Calculated properties

As measured, Mg0.25Zn0.75O (alloy, wurtzite, P63mc) has a band gap of 3.8 eV (film, 300 K, optical absorption). MgZn3O4 [Cc] (-1% biaxial strain in the (001) plane) was studied in HSE06@PBE, where its calculated direct band gap equals 3.157 eV.